InSb2O4Br (P4/mmm, no. 123) | GW (G₀W₀@PBE) | calculated Eg^dir 2.550 eV | median energy of optical transitions 6.550 eV
Na2TlInCl4 (P2/m, no. 10), in the unit cell of Na2TlInBr4 | DFT (PBEsol) | calculated Eg^dir 2.957 eV
NaLiSnF6 (P312), on the lattice of NaLiTiF6 | GW (G₀W₀@r2SCAN) | calculated Eg^dir 10.04 eV
MgZnO2 (P4/nmm, no. 129), under uniaxial strain of +3% in the [100] direction | HSE06 hybrid DFT | calculated Eg^dir 4.542 eV; vs measured: MgZnO2 (alloy, P63mc): band gap = 4.5 eV (film)
Be2CdZn3Te6 (P3m1, no. 156), +4.5% shear, axes [1-100] and [11-20] | DD-PBE0+SOC | calculated Eg^dir 1.767 eV
Ga4PAs2Sb (P-42m, no. 111) | r2SCAN0 | calculated Eg^dir 1.738 eV
MgAs2 (I4122, no. 98), in the unit cell of CdAs2 | HSE06 hybrid DFT | calculated Eg^dir 1.423 eV
KAgF2 (P63/mmc, no. 194), ε_biax = +1.5% in the (11-20) plane | v2-sregTM | calculated Eg^dir 2.034 eV
Rb2H2S (C2/c, no. 15) | DFT (PBEsol) | calculated Eg^dir 3.378 eV
Mg2CdZn3O6 (P3m1, no. 156) | HSE06 hybrid DFT | calculated Eg^dir 3.046 eV
Ga2Te5 (I4/m) | LAK | calculated Eg^dir 1.467 eV; vs measured: Ga2Te5 (I4/m): smallest direct gap = 1.36 eV (film, optical absorption corrected for scattering)
beta-MoSi2 (P6222, no. 180) | AM05 (remark: doubtful: the gap is so narrow that the bands may be crossed or inverted) | calculated Eg^dir 0.550 eV
Sr3PbO4 (Pm-3m, no. 221), in the unit cell of Sr3CaO4 | sX-LDA | calculated Eg^dir 1.804 eV
GaAlN2 (P4/nmm, no. 129), (001)-plane biaxial strain: +1.6%, cell clamped out of plane | sX-LDA | calculated Eg^dir 2.850 eV
Hg2Cd3S2Te3 (R3m, no. 160) | r2SCANh | calculated Eg^dir 0.165 eV
TlAuI2 (C2/m, no. 12), under uniaxial strain of +0.5% in the [001] direction | HSE06 hybrid DFT | calculated Eg^dir 2.927 eV
Y3O4I (P4/mmm, no. 123) | DFT-LDA | calculated Eg^dir 1.506 eV
Al5As4Sb (I-4m2, no. 119), under uniaxial strain of +0.5% in the [001] direction | HSE06 hybrid DFT | calculated Eg^dir 1.846 eV
K4AuCl3 (Pm-3m) | HSE06 hybrid DFT | calculated Eg^dir 4.695 eV
ScInN2 (I41/amd, no. 141), (001)-plane biaxial strain: +1.5%, cell clamped out of plane | r2SCAN meta-GGA | calculated Eg^dir 2.013 eV
rhombohedral Bi2Se3, under uniaxial strain of +1.2% in the [11-20] direction | HSE06+D3(BJ) | calculated Eg^dir 0.547 eV | elastic strain energy 0.836 meV/atom | uniaxial stress (tension positive) 0.809 GPa; vs measured: unstrained Bi2Se3 (tetradymite, R-3m): band gap = 0.27 eV (298 K)
MgZnTe2 (R3m, no. 160) | HSE06 hybrid DFT | calculated Eg^dir 2.274 eV
MgTlF3 fluoroperovskite, pressurized to 8 GPa | M06-SX | calculated Eg^dir 5.498 eV
NaSc2BiO6 (R3, no. 146) | WC | calculated Eg^dir 2.072 eV
quartz (SiO2) (P3121, no. 152) | WC | calculated Eg^dir 6.059 eV; vs measured: SiO2 (P42/mnm): optical gap = 8.75 eV (single crystal, 290 K, optical absorption threshold)
B1 MgO, ε_biax = +1.2% in the (110) plane | GLLB-SC | calculated Eg^dir 8.094 eV; vs measured: unstrained MgO (Fm-3m): band gap = 7.7 eV (direct, optical)
CaMg2N2O8 (P-3, no. 147) | HSE06 hybrid DFT | calculated Eg^dir 6.859 eV | elastic constant C11 84.38 GPa | elastic constant C12 101.1 GPa | elastic constant C13 69.49 GPa | elastic constant C33 164.8 GPa | elastic constant C44 0.85 GPa
SnTe (Pnma, no. 62), ε_biax = -1% in the (100) plane | r2SCAN meta-GGA (remark: doubtful: the gap is so narrow that the bands may be crossed or inverted) | calculated Eg^dir 0.609 eV; vs measured: unstrained SnTe (Fm-3m): band gap = 0.18 eV
L-Mg2NF, pressurized to 10 GPa | DSH | calculated Eg^dir 5.148 eV
LiRhS2 (P-3m1, no. 164), +1.5% shear, axes [0001] and [1-100] | HSE06 hybrid DFT | calculated Eg^dir 2.143 eV
Mg2SrBr6 (P-62m, no. 189) | PBE0 | calculated Eg^dir 3.979 eV
Ba4CaTe5 (I4/mmm, no. 139) | RS-DDH | calculated Eg^dir 2.583 eV